1. Co3Al2Si3O12 [Ia-3d]: B3LYP isotropic modulus of rigidity 80.8 GPa, isotropic Young's modulus 208 GPa, Poisson's ratio of a randomly oriented polycrystal 0.286, elastic stiffness c11 275 GPa, elastic stiffness c12 105 GPa, elastic stiffness c13 105 GPa
2. skutterudite cobalt triphosphide: PBEsol isotropic modulus of rigidity 123 GPa, isotropic Young's modulus 297 GPa, Poisson's ratio of a randomly oriented polycrystal 0.204, elastic stiffness c11 345 GPa, elastic stiffness c12 78.0 GPa, elastic stiffness c13 78.0 GPa
3. braunite Mn7SiO12: HSE06+D3 (remark: D3 may have made this false; near a switch in D3) isotropic modulus of rigidity 78.7 GPa, isotropic Young's modulus 209 GPa, Poisson's ratio of a randomly oriented polycrystal 0.325, elastic stiffness c11 295 GPa, elastic stiffness c12 141 GPa, elastic stiffness c13 145 GPa
4. hcp terbium [No. 194]: r2SCAN isotropic modulus of rigidity 26.8 GPa, isotropic Young's modulus 66.0 GPa, Poisson's ratio of a randomly oriented polycrystal 0.232, elastic stiffness c11 79.9 GPa, elastic stiffness c12 25.9 GPa, elastic stiffness c13 20.2 GPa; vs experimental value: shear modulus = 22.1 GPa (α, close-packed hexagonal, 300 K), Young's modulus = 57.5 GPa (293 K), Poisson's ratio = 0.261 (α, 298 K), C11 = 67.88 GPa (α, hcp, single crystal, 300 K, adiabatic), C12 = 24.32 GPa (α, hcp, single crystal, 300 K, adiabatic), C13 = 21.8 GPa (hexagonal, single crystal, 298 K)
5. ZrSiO4 (zirconium silicate) [No. 141]: HSE06+D3 isotropic modulus of rigidity 111 GPa, isotropic Young's modulus 288 GPa, Poisson's ratio of a randomly oriented polycrystal 0.299, elastic stiffness c11 444 GPa, elastic stiffness c12 71.4 GPa, elastic stiffness c13 160 GPa; vs experimental value: shear modulus = 108.92 GPa (zircon, single crystal, 298 K, Hill average from single-crystal elastic constants, ultrasonic pulse), Young's modulus = 230 GPa (zircon, 298 K), Poisson's ratio = 0.25 (zircon, 298 K), C11 = 423.7 GPa (zircon, single crystal), C12 = 70.3 GPa (zircon, single crystal, nonmetamict), C13 = 150.2 GPa (zircon)
6. Ti3AlC2 (titanium aluminum carbide 312) [No. 194]: r²SCAN+D4 isotropic modulus of rigidity 141 GPa, isotropic Young's modulus 331 GPa, Poisson's ratio of a randomly oriented polycrystal 0.177, elastic stiffness c11 386 GPa, elastic stiffness c12 81.0 GPa, elastic stiffness c13 72.4 GPa; vs experimental value: shear modulus = 124 GPa (295 K, pulse-echo ultrasound), Young's modulus = 260 GPa (polycrystal, nanoindentation), Poisson's ratio = 0.2
7. cubic zinc telluride: RPBE isotropic modulus of rigidity 21.3 GPa, isotropic Young's modulus 53.7 GPa, Poisson's ratio of a randomly oriented polycrystal 0.264, elastic stiffness c11 57.0 GPa, elastic stiffness c12 28.3 GPa, elastic stiffness c13 28.3 GPa; vs experimental value: shear modulus = 23.4 GPa, Young's modulus = 61.1 GPa, Poisson's ratio = 0.3 (isotropic average of measured elastic constants), C11 = 71.3 GPa (300 K), C12 = 40.7 GPa (cubic)
8. dolomite calcium magnesium carbonate [No. 148]: HSE06+D3 isotropic modulus of rigidity 49.7 GPa, isotropic Young's modulus 128 GPa, Poisson's ratio of a randomly oriented polycrystal 0.289, elastic stiffness c11 218 GPa, elastic stiffness c12 73.4 GPa, elastic stiffness c13 63.0 GPa; vs experimental value: shear modulus = 45 GPa (dolomite), Young's modulus = 116.6 GPa (dolomite), Poisson's ratio = 0.292 (trigonal, 298 K, Hill average of single-crystal stiffnesses, ultrasonic pulse), C11 = 205 GPa (dolomite), C12 = 69 GPa (Brillouin scattering), C13 = 57.4 GPa (dolomite)
9. AlB2-type scandium diboride: revPBE isotropic modulus of rigidity 190 GPa, isotropic Young's modulus 424 GPa, Poisson's ratio of a randomly oriented polycrystal 0.117, elastic stiffness c11 483 GPa, elastic stiffness c12 46.7 GPa, elastic stiffness c13 62.5 GPa; vs experimental value: Young's modulus = 480 GPa (experiment quoted from Levchenko et al.)
10. hcp ruthenium: rev-vdW-DF2 isotropic modulus of rigidity 203 GPa, isotropic Young's modulus 506 GPa, Poisson's ratio of a randomly oriented polycrystal 0.243, elastic stiffness c11 592 GPa, elastic stiffness c12 192 GPa, elastic stiffness c13 180 GPa; vs experimental value: shear modulus = 172 GPa, Young's modulus = 412 GPa, Poisson's ratio = 0.251 (hcp), C11 = 576.3 GPa (hexagonal, single crystal, 293 K, ultrasonic), C12 = 187.8 GPa (hcp, single crystal, 298 K), C13 = 168 GPa (hcp, 300 K)
11. zinc-blende gallium antimonide: MS2 isotropic modulus of rigidity 32.6 GPa, isotropic Young's modulus 80.7 GPa, Poisson's ratio of a randomly oriented polycrystal 0.237, elastic stiffness c11 81.6 GPa, elastic stiffness c12 35.9 GPa, elastic stiffness c13 35.9 GPa; vs experimental value: shear modulus = 34.2 GPa (isotropic average of measured elastic constants), Young's modulus = 85 GPa (polycrystal, 298 K), Poisson's ratio = 0.3 (sphalerite), C11 = 88.39 GPa (single crystal, 298 K), C12 = 40.3 GPa (cubic)
12. Cu1 Mn1 O2 [No. 12]: vdW-DF2 isotropic modulus of rigidity 39.2 GPa, isotropic Young's modulus 103 GPa, Poisson's ratio of a randomly oriented polycrystal 0.315, elastic stiffness c11 84.5 GPa, elastic stiffness c12 45.9 GPa, elastic stiffness c13 53.6 GPa
13. SmAlO3 [Pnma]: rev-vdW-DF2 isotropic modulus of rigidity 117 GPa, isotropic Young's modulus 291 GPa, Poisson's ratio of a randomly oriented polycrystal 0.244, elastic stiffness c11 294 GPa, elastic stiffness c12 103 GPa, elastic stiffness c13 112 GPa; vs experimental value: shear modulus = 123 GPa (perovskite, isotropic aggregate)
14. pyrochlore yttrium dititanate: SCAN isotropic modulus of rigidity 112 GPa, isotropic Young's modulus 284 GPa, Poisson's ratio of a randomly oriented polycrystal 0.268, elastic stiffness c11 363 GPa, elastic stiffness c12 124 GPa, elastic stiffness c13 124 GPa; vs experimental value: C11 = 329.5 GPa (single crystal, resonant ultrasound spectroscopy)
15. KPb2Cl5 [P21/c]: vdW-DF2 isotropic modulus of rigidity 10.6 GPa, isotropic Young's modulus 27.5 GPa, Poisson's ratio of a randomly oriented polycrystal 0.301, elastic stiffness c11 39.3 GPa, elastic stiffness c12 16.5 GPa, elastic stiffness c13 19.1 GPa; vs experimental value: shear modulus = 14.3 GPa (G66, approximate), Young's modulus = 24.9 GPa (E2, approximate)
16. zhangpeishanite (barium chloride fluoride): r2SCAN isotropic modulus of rigidity 20.8 GPa, isotropic Young's modulus 54.3 GPa, Poisson's ratio of a randomly oriented polycrystal 0.306, elastic stiffness c11 77.0 GPa, elastic stiffness c12 26.0 GPa, elastic stiffness c13 37.1 GPa; vs experimental value: C11 = 71.9 GPa (sound velocities), C12 = 28.2 GPa (sound velocities), C13 = 31.9 GPa (sound velocities)
17. MnWO4 (manganese tungstate) [No. 13]: B3LYP isotropic modulus of rigidity 44.8 GPa, isotropic Young's modulus 120 GPa, Poisson's ratio of a randomly oriented polycrystal 0.340, elastic stiffness c11 197 GPa, elastic stiffness c12 79.1 GPa, elastic stiffness c13 100 GPa
18. B20 cobalt monosilicide [No. 198]: optB86b-vdW isotropic modulus of rigidity 118 GPa, isotropic Young's modulus 301 GPa, Poisson's ratio of a randomly oriented polycrystal 0.277, elastic stiffness c11 375 GPa, elastic stiffness c12 150 GPa, elastic stiffness c13 150 GPa; vs experimental value: C11 = 354.3 GPa (single crystal, 6.5 K, sound velocities), C12 = 133.2 GPa (single crystal, 6.5 K, sound velocities)
19. RhSb3 [Im-3]: r²SCAN+D3 isotropic modulus of rigidity 61.3 GPa, isotropic Young's modulus 153 GPa, Poisson's ratio of a randomly oriented polycrystal 0.250, elastic stiffness c11 202 GPa, elastic stiffness c12 52.2 GPa, elastic stiffness c13 52.2 GPa
20. hafnium tin carbide MAX phase [No. 194]: PBEsol isotropic modulus of rigidity 93.1 GPa, isotropic Young's modulus 231 GPa, Poisson's ratio of a randomly oriented polycrystal 0.242, elastic stiffness c11 261 GPa, elastic stiffness c12 66.1 GPa, elastic stiffness c13 109 GPa; vs experimental value: Young's modulus = 237 GPa (211 MAX phase)
21. perovskite YTiO3 [Pnma]: HSEsol isotropic modulus of rigidity 81.6 GPa, isotropic Young's modulus 216 GPa, Poisson's ratio of a randomly oriented polycrystal 0.324, elastic stiffness c11 331 GPa, elastic stiffness c12 170 GPa, elastic stiffness c13 178 GPa
22. forsterite (magnesium orthosilicate): PBE0 isotropic modulus of rigidity 81.4 GPa, isotropic Young's modulus 202 GPa, Poisson's ratio of a randomly oriented polycrystal 0.241, elastic stiffness c11 202 GPa, elastic stiffness c12 73.0 GPa, elastic stiffness c13 67.9 GPa; vs experimental value: shear modulus = 81.6 GPa (300 K), Young's modulus = 198 GPa (296 K, from the bulk modulus and Poisson's ratio measured by Chung), Poisson's ratio = 0.241 (295 K, Voigt-Reuss-Hill average of measured elastic constants)
23. chalcopyrite copper gallium telluride [No. 122]: AM05 isotropic modulus of rigidity 26.9 GPa, isotropic Young's modulus 69.1 GPa, Poisson's ratio of a randomly oriented polycrystal 0.284, elastic stiffness c11 77.1 GPa, elastic stiffness c12 41.9 GPa, elastic stiffness c13 41.6 GPa; vs experimental value: Young's modulus = 60.4 GPa (chalcopyrite, ultrasound)
24. η-TiNi3: BLYP isotropic modulus of rigidity 81.7 GPa, isotropic Young's modulus 211 GPa, Poisson's ratio of a randomly oriented polycrystal 0.294, elastic stiffness c11 290 GPa, elastic stiffness c12 118 GPa, elastic stiffness c13 106 GPa
25. CaCu5-type LaNi5 [P6/mmm]: HSE06+D3 isotropic modulus of rigidity 62.5 GPa, isotropic Young's modulus 164 GPa, Poisson's ratio of a randomly oriented polycrystal 0.311, elastic stiffness c11 234 GPa, elastic stiffness c12 129 GPa, elastic stiffness c13 81.6 GPa; vs experimental value: shear modulus = 55.5 GPa (single crystal), Young's modulus = 162.8 GPa (0 K, resonant ultrasound), Poisson's ratio = 0.31 (ultrasound), C11 = 190 GPa (hexagonal), C12 = 96.9 GPa (hexagonal), C13 = 84.8 GPa (hexagonal)
26. zinc-blende GaP [F-43m]: PBE0 isotropic modulus of rigidity 58.1 GPa, isotropic Young's modulus 143 GPa, Poisson's ratio of a randomly oriented polycrystal 0.231, elastic stiffness c11 143 GPa, elastic stiffness c12 61.3 GPa, elastic stiffness c13 61.3 GPa; vs experimental value: shear modulus = 56.5 GPa, Young's modulus = 140 GPa, Poisson's ratio = 0.31 (single crystal), C11 = 141.2 GPa (cubic ZnS structure), C12 = 62.53 GPa (zincblende, single crystal, 300 K, n-type, 1-8e16 cm-3)
27. ThO2 [Fm-3m]: PBE0 isotropic modulus of rigidity 98.0 GPa, isotropic Young's modulus 253 GPa, Poisson's ratio of a randomly oriented polycrystal 0.293, elastic stiffness c11 384 GPa, elastic stiffness c12 115 GPa, elastic stiffness c13 115 GPa; vs experimental value: shear modulus = 94.2 GPa (thorianite, fluorite type), Young's modulus = 248 GPa, Poisson's ratio = 0.28 (cubic), C11 = 367 GPa (fluorite, single crystal), C12 = 106 GPa (fluorite, single crystal, 300 K, ultrasonic pulse-echo)
28. zinc-blende cadmium sulphide [No. 216]: vdW-DF2 isotropic modulus of rigidity 15.2 GPa, isotropic Young's modulus 41.1 GPa, Poisson's ratio of a randomly oriented polycrystal 0.352, elastic stiffness c11 57.5 GPa, elastic stiffness c12 40.6 GPa, elastic stiffness c13 40.6 GPa; vs experimental value: CdS (P63mc): shear modulus = 15 GPa, Young's modulus = 45 GPa, Poisson's ratio = 0.364 (isotropic average of measured elastic constants)
29. fluorite CdF2 [Fm-3m]: r²SCAN+D3 isotropic modulus of rigidity 35.4 GPa, isotropic Young's modulus 96.4 GPa, Poisson's ratio of a randomly oriented polycrystal 0.361, elastic stiffness c11 194 GPa, elastic stiffness c12 76.5 GPa, elastic stiffness c13 76.5 GPa; vs experimental value: shear modulus = 32.62 GPa (fluorite, 295 K, Hill average of single-crystal constants, ultrasonic pulse), Poisson's ratio = 0.36 (fluorite, 295 K, Hill average of single-crystal constants, ultrasonic pulse), C11 = 184 GPa (cubic), C12 = 66.2 GPa (fluorite, single crystal, 295 K)
30. NdB6 (neodymium hexaboride) [No. 221]: r2SCAN isotropic modulus of rigidity 119 GPa, isotropic Young's modulus 292 GPa, Poisson's ratio of a randomly oriented polycrystal 0.232, elastic stiffness c11 485 GPa, elastic stiffness c12 30.0 GPa, elastic stiffness c13 30.0 GPa; vs experimental value: C11 = 469 GPa (single crystal, 200 K, ultrasonic), C12 = 73 GPa (single crystal, 200 K, ultrasonic)
31. ZrSiS (zirconium silicon sulfide) [No. 129]: optB88-vdW isotropic modulus of rigidity 89.4 GPa, isotropic Young's modulus 218 GPa, Poisson's ratio of a randomly oriented polycrystal 0.218, elastic stiffness c11 253 GPa, elastic stiffness c12 69.2 GPa, elastic stiffness c13 77.3 GPa
32. zinc-blende indium antimonide: BLYP isotropic modulus of rigidity 18.1 GPa, isotropic Young's modulus 45.0 GPa, Poisson's ratio of a randomly oriented polycrystal 0.244, elastic stiffness c11 45.7 GPa, elastic stiffness c12 21.0 GPa, elastic stiffness c13 21.0 GPa; vs experimental value: shear modulus = 22.1 GPa (isotropic average of measured elastic constants), Young's modulus = 61.9 GPa (zincblende, isotropic polycrystal average), Poisson's ratio = 0.27 (sphalerite), C11 = 66.7 GPa (cubic, single crystal), C12 = 35.8 GPa (zincblende)